First-principles data

crystal & symmetry & system & functional & calculated lowest direct band-gap energy E_dir [eV] & observed \\
\hline
Br2In & Pnna, No. 52 & - & HSE06 & 3.497 & - \\
P2Zn & Pna21, No. 33 & (1 0 0) facet, 9.2 Å film & PBEsol+D3(BJ) & 1.619 & bulk P2Zn (P43212): smallest direct gap = 2.46 eV (at an unstated temperature) \\
Hg3SSe2 & Cc, No. 9 & (0 1 0) facet, 6.4 Å film & LDA & 0.675 & - \\
Mg3Bi2 & R-3c & (0001) surface, 11.5 Å film & HSE06 & 1.013 & - \\
As2O6Ra & P-31m, No. 162 & (10-11) facet, 13.9 Å film & HISS & 5.858 & - \\
AuC2Na & P4/mmm, No. 123 & - & LDA & 0.818 & - \\
IrKS2 & P-3m1, No. 164 & (11-20) facet, 3.7 Å film & HSE06 & 0.949 & - \\
Pb2Ti3O8 & C2/m & - & GW (G₀W₀@r2SCAN) & 3.821 & - \\